tetragonal MgCd3Te4 (I-42m)
functional: r2SCAN+rVV10+SOC
V/N: 34.3 Å³ per atom

orthorhombic CrFePt2Pd2Cu2 (C222)
functional: PET-OMat-S (machine-learned potential)
remark: not the ground state
incompressibility: 171 GPa

HfPdCu4 (F-43m)
functional: PBEsol
calculated bandgap energy: 0.00 eV

tetragonal Hg3Zn4Te7 (I-4m2)
functional: PBEsol
remark: doubtful: the gap is so narrow that the bands may be inverted
harmonic average of the effective mass of holes over crystal directions: 0.051 m_0

tetragonal Zr2Al (I4/mmm)
functional: BEEF-vdW
calculated bandgap energy: 0.00 eV
lab value: Zr2Al (phase not stated): band gap = 0 eV (metallic, no gap)

monoclinic Si3Sn (C2/m)
functional: HSE06
V/N: 23.3 Å³ per atom

orthorhombic Cd3STe2 (Cmc21)
functional: r2SCAN
calculated density: 5.468 g/cm3
mean distance to the closest neighbouring atom: 2.650 Å
a: 13.44 Å
unit-cell edge length b: 7.721 Å
c-axis length: 7.310 Å
mean bond length between the Cd site and its 4 nearest neighbours: 2.745 Å

cubic HfMnPdRh (F-43m)
functional: LDA
total magnetic moment per atom: 0.98 Bohr magnetons per atom

rhombohedral Cu3VSe3Te (R3m)
functional: PBEsol
electron band mass: 1.43 m_0

tetragonal Rh2PdZn3 (P4/mmm)
functional: MACE-MPA-0 (machine-learned potential)
incompressibility: 149 GPa

Ag7In (Fm-3m)
functional: r2SCAN
density of states within about 0.2 eV of the Fermi energy: 0.191 states/eV per atom

trigonal Ta3Co2Cu (P-3m1)
functional: PBEsol
lowest ω_opt(Γ) (< 0 if imaginary): 80.80 cm^-1

tetragonal Nb2S (P4/nmm)
functional: optB88-vdW
V/N: 17.6 Å³ per atom

L12 Pd3Sn (Pm-3m), +1.2% biaxial strain in the (001) plane
functional: PET-OMat-S (machine-learned potential)
remark: without LO-TO splitting
highest-frequency Γ mode without LO–TO splitting: 188 cm^-1

tetragonal MgZr2Rh (P4mm)
functional: r2SCAN
a: 3.252 Å
c-axis length: 7.439 Å
calculated density: 6.535 g/cm3
mean distance to the closest neighbouring atom: 2.851 Å

monoclinic LiH3O2 (C2/m)
functional: rVV10
V/N: 7.6 Å³ per atom
lab value: volume = 7.59 Å³/atom (diffraction)

trigonal Cu2Ga3 (P-3m1), ε_[0001] = +0.75%, uniaxial
functional: AM05
density of states within about 0.2 eV of the Fermi energy: 0.372 states/eV per atom
ΔE vs. the undeformed cell: 0.390 meV per atom
σ (uniaxial, tension positive): 1.035 GPa

rhombohedral MgSc2HfO6 (R3)
functional: PBEsol
incompressibility: 171 GPa

zincblende MgTe, (001) in-plane biaxial strain of +0.8%
functional: PBEsol
static dielectric constant ε_0: 7.9
lab value: unstrained MgTe (β, wurtzite, P63mc): static permittivity = 6.1

Y3AuAg2 (P-3m1)
functional: PET-OMAD-S (machine-learned potential)
arithmetic mean of the Voigt and Reuss shear moduli: 29.62 GPa
Hill-averaged Young's modulus: 78.54 GPa
elastic stiffness coefficient c11: 118.8 GPa
elastic stiffness coefficient c12: 56.96 GPa
elastic stiffness coefficient c13: 50.48 GPa
elastic stiffness coefficient c33: 123.4 GPa

orthorhombic PtPd2Cu (Cmmm)
functional: HSE06
density of states within about 0.2 eV of the Fermi energy: 0.676 states/eV per atom
⟨v_F⟩: 5.155 10⁵ m/s
arithmetic mean of the Voigt and Reuss shear moduli: 64.19 GPa
Hill-averaged Young's modulus: 173.2 GPa
Poisson's ratio (Hill): 0.349
longitudinal acoustic velocity (polycrystalline average): 4.498 km s⁻¹

YWN3 (P21/m)
functional: LDA
remark: doubtful: it includes the strain energy of another functional's geometry
formation energy: -1.33 eV per atom

monoclinic Sn2Si3Ge3 (Pm)
functional: r2SCAN
calculated density: 4.549 g/cm3
mean distance to the closest neighbouring atom: 2.471 Å
a: 7.114 Å
unit-cell edge length b: 4.108 Å
c-axis length: 7.144 Å
angle β between the conventional lattice vectors a and c: 109.4 °

BC8 Si
functional: PBEsol
remark: without LO-TO splitting
highest-frequency Γ mode without LO–TO splitting: 456 cm^-1
lab value: Si (diamond, Fd-3m): highest zone-centre phonon = 520.2 cm⁻¹ (single crystal, 298 K, Raman scattering)

CaZn2Ga3 (P6/mmm)
functional: r2SCAN+SOC
V/N: 18.6 Å³ per atom

hexagonal Hf3N (P6322)
functional: r2SCAN
a: 5.563 Å
c-axis length: 5.186 Å
calculated density: 13.13 g/cm3
mean distance to the closest neighbouring atom: 2.234 Å
Hf–neighbour distance averaged over the 2 closest atoms: 2.234 Å

tetragonal La2Pd2PNO2 (P4mm)
functional: r2SCAN
remark: doubtful: this method may have relaxed the cell to another structure than the given one
V/N: 17.5 Å³ per atom

Mg2Cd2SSe2Te (Amm2)
functional: PBEsol
lowest ω_opt(Γ) (< 0 if imaginary): 33.70 cm^-1

trigonal MgBePH (P3m1)
functional: PBEsol
V/N: 11.8 Å³ per atom

scheelite-type ZrGeO4, (001) in-plane biaxial strain of +1.5%
functional: PET-MAD-S 1.6 (machine-learned potential)
ΔE vs. the undeformed cell: 6.625 meV per atom
average in-plane stress (σ_xx + σ_yy)/2 (tensile > 0): 6.617 GPa

hexagonal CaPt3Cu2 (P6/mmm), at the lattice parameters of BaPt3Cu2
functional: r2SCAN
remark: doubtful
density of states within about 0.2 eV of the Fermi energy: 0.576 states/eV per atom

MgTiAg4 (Cmmm)
functional: r2SCAN
density of states within about 0.2 eV of the Fermi energy: 0.443 states/eV per atom